Computed values

Calculations on Na1 O3 (P2₁) (at 20 GPa) with r2SCAN (remark: doubtful: the cell's symmetry or starting geometry may have kept it from a lower structure) yield an average volume per atom of 9.1 Å³/atom. Experiment gives Na1 O3 (Imm2) at ambient pressure a volume of 13.33 Å³/atom (diffraction).

Calculations on Cu2 Sc1 Zn1 (Fm3̄m) with TM yield a theoretical E_gap of 0.00 eV.

Calculations on PbMgSnSe3 (Imm2) with r2SCAN (remark: doubtful) yield a harmonic average of the effective mass of holes over crystal directions of 0.299 m0.

With WC, we obtain for Co2 Nb1 Si2 Ta1 (P4̄m2) a ΔEf of -0.69 eV per atom.

With PBEsol, we obtain for S3 Se1 Zn4 (P4̄3m) a highest Γ-point phonon frequency of the simulation cell of 310.2 cm-1 and a ZnS–ZnSe mixing energy (F4̄3m endmembers as reference) of 7.671 meV/atom.

Calculations on Ag1 Cu2 Pd3 (P3̄m1) with HISS yield a density of electronic states g(E) within roughly 0.2 eV on either side of the Fermi level of 0.267 states/eV per atom.

Calculations on O1 Zr2 (P3̄m1) with PET-OMAD-S (machine-learned potential) yield a modulus of rigidity (Hill average) of 80.33 GPa, a Young's modulus (Voigt–Reuss–Hill average) of 206.5 GPa, a C11 of 279.5 GPa, a C12 of 84.02 GPa, a C13 of 109.6 GPa and a C33 of 276.8 GPa.

With PBEsol, we obtain for vacancy-ordered double perovskite Cs₂PdI₆ (remark: without LO-TO splitting) a maximum zone-center phonon frequency (no LO-TO splitting) of 201 cm-1.